Q: What does HSE06 hybrid DFT give for CaNiCu4 (P-6m2)?
A: The DOS near E_F (about ±0.4 eV) is 0.276 states/eV per atom, the arithmetic mean of the Voigt and Reuss shear moduli is 43.20 GPa, the VRH Young's modulus is 112.2 GPa, the elastic stiffness coefficient c11 is 138.2 GPa, the elastic stiffness coefficient c12 is 63.09 GPa and the elastic stiffness coefficient c13 is 64.86 GPa.

Task: estimate the DFT (PBEsol) result for perovskite YTiO3.
Answer: DOS near E_F (about ±0.4 eV) 0.390 states/eV per atom, spin polarization near the Fermi level 64.10 % and largest single-site spin moment (m_max) 0.660 μ_B
In the lab, YTiO3 (Pnma) shows an ordered moment of 0.753 μB (for Ti, 2 K, neutron powder diffraction).